Computed values

We ran PBE0 on xenotime YPO4 (I41/amd) (remark: the highest polar mode's) and found that its zone-center transverse-optic mode frequency ωTO is 1074 1/cm.
When CoGa3 (P42/mnm) is calculated with PET-OMat (a learned potential that was trained on PBE), at its own relaxed structure and not DFT's, the formation enthalpy is -0.26 eV per atom. Measurements on it find a formation enthalpy of -118 kJ/mol (give or take 0.023, by high-temperature direct synthesis calorimetry).
We ran r2SCAN+D4 on pyrite-type NiS2 and found that its calculated lowest direct bandgap is 0.79 eV.
We ran r2SCAN0 on GdAgGe (P-62m) and found that its average volume per atom is 21.1 Å³/atom. Experiment gives GdAgGe (P-62m) a volume of 20.92 Å³/atom (diffraction).
We ran r2SCAN on Mg48Si34O85(OH)62 (Pm) and found that its calculated band gap is 5.13 eV.
We ran HSE06 with spin-orbit coupling on Zn3P2S8 (P-4n2) (on the r2SCAN structure) and found that its calculated lowest direct bandgap is 3.46 eV. In experiments on Zn3P2S8 (P-4n2), the band gap is 3.12 eV (optical).
We ran vdW-DF3-opt2 on rock-salt CrN (Fm-3m) and found that its spin magnetic moment of Cr is 1.96 Bohr magnetons. Measurements on it find an ordered moment of 2.4 μB (for Cr, in the orthorhombic phase below the Néel point, by neutron diffraction).
We ran PBEsol on filled skutterudite CeFe4P12 (Im-3) and found that its unit-cell edge length a is 7.704 Å. Measurements on it find a = 7.786 Å (filled skutterudite, cubic, single crystal, 150 K, synchrotron X-ray azimuthal scan of 002 reflection at 7161.2 eV).